Simulation summary

Calculations on cubic ordered BaZr0.5Ti0.5O3 in Fm-3m, No. 225 ((001) plane strained biaxially by +0.5%) with PBEsol yield a crystal density of 6.220 g/cc, an average nearest-neighbor distance of 2.172 Å, a smallest first-neighbour distance of titanium of 1.970 Å, a longest Ti–neighbour distance in the first coordination sphere of 1.989 Å and a strain component in the direction normal to (001) of -0.298 %. Measurements on Al2O3 (C2/m) find a band gap of 7.4 eV (θ). With PBEsol, we obtain for theta-Al2O3 in C2/m, No. 12 a calculated E_gap of 4.33 eV. Calculations on tetragonal ordered Hf0.5Zr0.5O2 in P-4m2, No. 115 ((001) plane strained biaxially by +3.6%) with PBE yield a calculated E_gap of 3.59 eV. In the lab, FeAs2 (Pnnm) shows a density of 7.477 g/cm³ (orthorhombic, 300 K) and a = 5.301, b = 5.986, c = 2.882 Å (diffraction, on the paper's own axes). Calculations on orthorhombic iron arsenide FeAs2 in Pnnm, No. 58 with PBEsol yield a crystal density of 7.742 g/cc, an average nearest-neighbor distance of 2.328 Å, a lattice parameter along the a axis of 5.251 Å, a lattice parameter b of 5.912 Å, a unit-cell parameter c of 2.842 Å and a mean distance d_avg of the 6 nearest atoms from the Fe site of 2.345 Å. Calculations on monoclinic GaLiCs2H4F2 in C2/m, No. 12 with PBE+D4 yield a calculated smallest direct gap of 2.610 eV. Measurements on Ir (Fm-3m) at ambient pressure find a volume of 14.15 Å³/atom (diffraction). Calculations on fcc Ir in Fm-3m, No. 225 (at p = 4.5 GPa) with vdW-DF-C09 yield a cell volume per atom of 14.0 A^3/atom. Calculations on a two-dimensional structure of PbPSe3 with PBEsol yield a mean 2D Young's modulus of 15.94 N/m. With PET-OMat-S+D3(BJ) (machine-learned potential), we obtain for tetragonal yttrium scandium nitride YScN2 in I4_1/amd, No. 141 an arithmetic mean of the Voigt and Reuss shear moduli of 135.0 GPa, a Hill-averaged Young's modulus of 322.4 GPa, an elastic constant C11 of 354.3 GPa, an elastic constant C12 of 79.06 GPa, an elastic constant C13 of 86.14 GPa and an elastic constant C33 of 370.8 GPa. With WC, we obtain for rhombohedral HfCs2Br3I3 in R3m, No. 160 a cell volume per atom of 38.7 A^3/atom. Calculations on Zr3Mo2VN6 in P3m1 with PBEsol yield a calculated E_gap of 0.00 eV. Calculations on a two-dimensional structure of NbOBrI (biaxial in-plane strain ε = +1.5%) with PBE yield an ionization potential of 5.28 eV. With PBEsol, we obtain for monoclinic ordered GeS0.25Se0.5Te0.25 in Pm, No. 6 (uniaxial [001] strain of +3%) a calculated E_gap of 0.48 eV. Calculations on trigonal WSeS in P-3m1, No. 164 (+2.4% strain along the [1-100] axis, no transverse cell relaxation) with PET-OMat-S+D3(BJ) (machine-learned potential) yield a total energy per atom referenced to zero strain of 6.786 meV per atom and a uniaxial stress (+ tensile, − compressive) of 4.745 GPa. With PBEsol, we obtain for InBAsSb in R3m (at 3 GPa) a N(E) within ~0.2 eV of EF of 0.331 states/eV per atom and a mean magnitude of the group velocity on the Fermi surface of 9.339 10⁵ m/s. In the lab, HfSiO4 (hafnon, zircon type, I41/amd) shows a density of 7 g/cm³. Calculations on tetragonal HfSiO4 in P-42_1m, No. 113 with PBEsol yield a crystal density of 7.482 g/cc, an average nearest-neighbor distance of 1.834 Å, a lattice parameter along the a axis of 4.489 Å, a unit-cell parameter c of 5.959 Å and a mean distance d_avg of the 6 nearest atoms from the Si site of 1.826 Å. Calculations on Na3AlCSe in Ima2 (+1% biaxial strain in the (001) plane) with PBEsol yield an electron band mass of 0.17 m_e. With r2SCAN, we obtain for a two-dimensional structure of nickel bismuth telluride NiBi2Te4 a calculated E_gap of 0.00 eV. In experiments on Mn (I-43m), the volume is 12.21 Å³/atom (298 K, diffraction). With PBEsol, we obtain for cubic Mn in Im-3m, No. 229 a cell volume per atom of 10.4 A^3/atom. With PBE, we obtain for VMoN2 in P63/mmc (+0.8% biaxial strain in the (0001) plane) a strain component in the direction normal to (0001) of -0.336 %. Calculations on Pb2InTaO6 in P4/mmm with HSE06@PBE yield a calculated E_gap of 3.02 eV. Calculations on CoAl in P-3m1 (on the lattice of CoFe) with PW91 yield a net spin moment of 0.00 Bohr magnetons per atom. Calculations on cubic ordered Cd0.5Zn0.5In2O4 in F-43m, No. 216 with vdW-DF2 yield a calculated smallest direct gap of 1.039 eV. Experimentally, Mg3As2 (cubic, Ia-3) has a formation enthalpy of -421 kJ/mol. With PBEsol, we obtain for beta-Mg3As2 a ΔHf of -0.61 eV/atom. Calculations on monoclinic hafnium tungsten titanium oxide HfWTi2O8 in Pm, No. 6 (uniaxial [100] strain of -1.5%) with SevenNet-0 (machine-learned potential) yield a total energy per atom referenced to zero strain of 0.877 meV per atom and a uniaxial stress (+ tensile, − compressive) of -1.586 GPa.